Computed values

crystal; symmetry; case; functional; remark; result; experimental value
In₃GaS₄; Cmcm; -; PBEsol; -; "polycrystalline transverse sound velocity 1.611 km/s; Debye temperature from elastic wave velocities 185.1 K"; -
MgZnSe₂; P4̄m2; 2 GPa; r2SCAN; -; volumetric change -3.139 %; -
YPd₅Si; P4/mmm; -; PBEsol; without LO-TO splitting; maximum zone-center phonon frequency (no LO-TO splitting) 344 cm-1; -
V₂NbMoSi₄; Pmm2; -; HISS; -; calculated electronic band gap 0.0 eV; -
Cu3Au-type Pt₃Sn; -; (111) in-plane biaxial strain of +1%; HSE06; -; volume per atom 16 Å3/atom; unstrained Pt3Sn (Pm-3m): volume 16.00 Å³/atom (diffraction)
cubic GaSb; -; -; PET-MAD-S 1.6 (machine-learned potential); -; volume per atom 29 Å3/atom; -
Ca₃Ga₂O₆; I4/mmm; -; r²SCAN+D3(BJ)-ATM; -; calculated minimum direct energy gap 3.183 eV; -
MgCd₃B₈; P6/mmm; -; PBEsol; -; volume per atom 10 Å3/atom; -